First-principles data

[r²SCAN] Ga2V2Y [I4/mmm]: formation energy = -0.3 eV atom⁻¹
[PET-OMat-S (machine-learned potential)] As2CuSe2Tl3 [P-4m2]: G_Hill = 18.75 GPa, Young's modulus E in the Hill approximation = 49.11 GPa, elastic stiffness constant C11 = 74.64 GPa, elastic stiffness constant C12 = 20.52 GPa, elastic stiffness constant C13 = 35.60 GPa, elastic stiffness constant C33 = 54.88 GPa
[GGA-PBEsol] BaGaPtSr [R3m] (remark: doubtful: two programs disagree under PBEsol): c-axis resistivity–mean free path product = 27.51 10⁻¹⁶ Ω m²
[evGW0@r²SCAN] CdO6Sr2Zn3 [C2], in the unit cell of Ba2Zn3CdO6: computed bandgap = 2.4 eV
[GGA-PBEsol] Co2P2Ta [P-3m1]: bulk resistivity at room temperature = 20 micro-ohm cm
[HSE12s] IrMoO6Ru [P3m1], under biaxial strain of +1% in the (0001) plane: density of states N(E) averaged over approximately EF ± 0.2 eV = 0.166 states/eV per atom, spin polarization near the Fermi level = 30.68 %, maximum local spin moment = 1.402 μ_B, energy relative to the unstrained structure = 3.870 meV atom⁻¹, direction-averaged in-plane stress σip (positive for tension) = 6.511 GPa
[SevenNet-0 (machine-learned potential)] BiLu2O8Ta [C2] (remark: without LO-TO splitting): highest phonon wavenumber at q = 0 (without LO–TO splitting) = 748 cm⁻¹
[GGA-PBEsol] gallium orthophosphate [I-4]: computed Eg^dir = 5.073 eV [observed: GaPO4 (P3121): band gap = 7.1 eV]
[HSE] Ag2GeTe3 [Cmc2_1]: computed Eg^dir = 0.707 eV
[HSE] Ga3GdO6 [R3], ε_[0001] = +2.4%, uniaxial: computed bandgap = 4.4 eV
[rSCAN] BaSe [P63/mmc]: computed Eg^dir = 2.290 eV [observed: BaSe (NaCl structure, Fm-3m): smallest direct gap = 3.66 eV (2 K, at X)]
[GGA-PBEsol] magnesium boron nitride [P4/mmm]: elastic stiffness constant C33 = 271.3 GPa, elastic stiffness constant C44 = 21.05 GPa, ν_VRH = 0.313, polycrystalline longitudinal sound velocity = 8.231 km/s, aggregate shear-wave velocity VS = 4.297 km/s, Debye temperature (elastic) = 650.6 K